{"formula": "fluorite-type Al2Au", "case": "[001] axis strained uniaxially by +1.5%", "xc": "PET-OMat-S (machine-learned potential)", "mean atomic volume [Å³ per atom]": 18.5, "observed": "unstrained Al2Au (Fm-3m): volume 18.00 Å³/atom (diffraction)"}
{"formula": "Co3Ge2SiTi3", "sg": "P-6, no. 174", "case": "-1% biaxial strain parallel to (0001)", "xc": "DFT (r2SCAN)", "mean density of states in a window of roughly ±0.2 eV centred on E_F [states/eV per atom]": 0.656, "strain-induced change in total energy [meV per atom]": 2.578, "direction-averaged in-plane stress σ_ip (positive for tension) [GPa]": -3.115}
{"formula": "ZrO2 (zirconium oxide)", "sg": "Pca2_1, no. 29", "xc": "r2SCAN0", "calculated smallest valence-to-conduction band gap at the same k-point [eV]": 6.767, "observed": "ZrO2 (monoclinic, P21/c): smallest direct gap 5.3 eV (electron energy loss spectroscopy)"}
{"formula": "Hf2CoNi3Si4 (hafnium cobalt nickel silicide)", "sg": "C222, no. 21", "case": "+1.5% biaxial strain parallel to (001)", "xc": "RPBE", "mean density of states in a window of roughly ±0.2 eV centred on E_F [states/eV per atom]": 0.559, "spin polarization near the Fermi level [%]": 5.39, "highest spin magnetic moment among all atomic sites [μ_B]": 0.594}